CaLaPd4Ge4 in C2/m, -1.5% uniaxial strain along [010] | DFT (PBEsol) | calculated VBM–CBM gap 0.0 eV
BC2N in P2221, no. 17 | GW (G0W0 from PBE) | calculated VBM–CBM gap 3.5 eV; vs observed: BC2N (phase not stated): band gap = 2.0 eV
FeSi-type RuSi, ε_biax = -1.5% in the (001) plane | HSE06 hybrid DFT (remark: doubtful: the step to a band edge, which was taken from another method's bands, may not hold here) | calculated VBM–CBM gap 0.6 eV; vs observed: unstrained RuSi (P213): band gap = 0.31 eV (activated resistivity)
2H-Si | HSE06@PBE | calculated VBM–CBM gap 1.0 eV; vs observed: band gap = 1.2 eV (4-layer polytype, optical transmission)
MgTe in P63mc | DFT (PBEsol) | calculated VBM–CBM gap 2.4 eV; vs observed: MgTe (phase not stated): band gap = 3.49 eV
In3Cu5O4 in Cm, at 4.5 GPa | SCAN | calculated VBM–CBM gap 0.0 eV
SrLaScO4 in I4mm, no. 107 | HSE06 hybrid DFT | calculated VBM–CBM gap 4.9 eV
As4Se3S3, 2D sheet, uniaxial Δa/a0 = -1%, with a the shortest lattice vector | HSE06 hybrid DFT | calculated VBM–CBM gap 2.8 eV
Ir7Ge2Si2 in P3m1, no. 156 | DFT-LDA | calculated VBM–CBM gap 0.0 eV
IrPtGe2 in Pmc21, -3.6% biaxial strain in the (010) plane | DFT (PBEsol) | calculated VBM–CBM gap 0.0 eV
TiRu in Pm-3m, on the lattice of HfRu | optB88-vdW | calculated VBM–CBM gap 0.0 eV; vs observed: unstrained TiRu (B2, Pm-3m): band gap = 0 eV (a metal, no gap)
Hg2SnS3 in P-3m1, no. 164 | r2SCAN meta-GGA | calculated VBM–CBM gap 0.0 eV
AlBN2 in P3m1 | LAK | calculated VBM–CBM gap 2.7 eV
B6N5P in P-6m2, no. 187, at 4 GPa | rev-vdW-DF2 | calculated VBM–CBM gap 0.0 eV
SiO2 in P213, no. 198 | r2SCAN meta-GGA | calculated VBM–CBM gap 6.2 eV; vs observed: SiO2 (phase not stated): band gap = 9.0 eV (300 K)
Mg3S2Se in P-3m1 | DFT (PBEsol) | calculated VBM–CBM gap 2.0 eV